Simulation summary

MACE-MPA-0 (machine-learned potential) run on cubic InFe2U (#225) (remark: without LO-TO splitting) finished: highest-frequency Γ mode without LO–TO splitting = 179 cm-1
r2SCAN+rVV10+SOC run on tetragonal ordered Mg0.25Hg0.5Zn0.25Te (#115) finished: calculated band gap = 0.55 eV
DFT-HSE06 run on orthorhombic Ni6Pt4YLa (#71), ferromagnetic (010) sheets with alternating magnetization (remark: doubtful: it includes the strain energy of another functional's geometry) finished: total energy minus that of the run with ferromagnetic starting moments = -69.76 meV per Ni atom
OFR2 run on cubic SnCuAg2 (#225), under 4 GPa pressure finished: average volume per atom = 16.5 Å3/atom
DFT-HSE06 run on cubic BiPu4As3 (#221) finished: density of states within about 0.2 eV of the Fermi energy = 1.054 states/eV per atom, near-E_F spin polarization = 99.09 %, maximum local spin moment = 4.945 μ_B
PET-OMat-S (machine-learned potential) run on tetragonal Ni3GeTe4 (#121) finished: G_Hill = 10.25 GPa, Young's modulus (Voigt–Reuss–Hill average) = 29.13 GPa, elastic stiffness c11 = 68.93 GPa, elastic stiffness c12 = 56.93 GPa, elastic stiffness c13 = 56.75 GPa, elastic stiffness c33 = 70.82 GPa
DFT-r2SCAN run on trigonal Sc3As2Se (#164) finished: bulk elastic modulus = 89 GPa
OFR2 run on trigonal Pd7Fe2 (#162) finished: density of states within about 0.2 eV of the Fermi energy = 0.824 states/eV per atom, near-E_F spin polarization = -55.04 %, maximum local spin moment = 3.221 μ_B
DFT (LDA) run on hexagonal V2Lu (#191) finished: density of states within about 0.2 eV of the Fermi energy = 1.268 states/eV per atom, average v_F = 2.226 10⁵ m/s
DFT-HSE06 run on hexagonal ScAs (#194) finished: density of states within about 0.2 eV of the Fermi energy = 0.088 states/eV per atom
BEEF-vdW run on tetragonal IrLi4O4 (#87) (remark: not the ground state) finished: average volume per atom = 10.8 Å3/atom
DFT-r2SCAN run on Ag2BiAsSe4 (Imma) finished: longest Ag bond length in the first coordination shell = 2.934 angstrom
r2SCAN+SOC run on α-CdUO4, +4.5% (0001) biaxial strain finished: directionally averaged hole effective mass (harmonic mean) = 2.209 m_0, energy difference ΔE with respect to the unstrained lattice = 28.67 meV per atom, avg. in-plane stress (+ = tension) = 7.483 GPa
rVV10 run on orthorhombic SnReMo2S8 (#38) finished: average volume per atom = 19.9 Å3/atom
DFT-r2SCAN run on orthorhombic Sc2Te3 (#70), +1% (100) biaxial strain finished: calculated band gap = 0.36 eV
DFT-PBEsol run on trigonal ordered Sr0.5Ca0.5AuIn (#164) finished: average volume per atom = 24.8 Å3/atom
DFT (LDA) run on tetragonal FeCo2Si (#131) (remark: doubtful: it includes the strain energy of another functional's geometry) finished: formation enthalpy = -0.32 eV/atom; vs measured: FeCo2Si (Fm-3m): formation enthalpy = -154 kJ/mol, or -0.398 eV/atom (powder, 298 K, high-temperature direct synthesis calorimetry)
DFT-HSE06 run on ZrTi2Pt3Si3 (P3m1), -2% biaxial strain in the (0001) plane finished: calculated band gap = 1.72 eV
DFT-PBEsol run on rhombohedral ordered Cd0.25Zn0.75S0.5Te0.5 (#160) finished: formation enthalpy = -0.48 eV/atom
r2SCAN+rVV10 run on monoclinic ReHfSe3Te (#6) finished: mean Re-site bond distance (CN = 6) = 2.602 angstrom
r2SCAN+SOC run on orthorhombic ordered Au2Sn0.5Ge0.5Sb (#74), ordering with Imma symmetry, 62% of pairs unlike (remark: doubtful: it includes the strain energy of another functional's geometry) finished: formation enthalpy = 0.02 eV/atom
DFT-r2SCAN run on monoclinic IrNiZr4Ge2Si2 (#8) finished: average volume per atom = 16.9 Å3/atom
DFT-HSE06 run on monoclinic Al2Mg3P4 (#15), under 6 GPa pressure finished: a = 11.67 angstrom, unit-cell parameter b = 8.569 angstrom, unit-cell edge length c = 6.515 angstrom, ρ = 2.556 g/cc, ⟨d_NN⟩ = 2.393 angstrom, shortest Al nearest-neighbour distance = 2.299 angstrom
SevenNet-l3i5 (machine-learned potential) run on In3Ga2N5 (I-4m2) finished: lowest zone-center optical phonon frequency (negative if imaginary) = 80.74 cm-1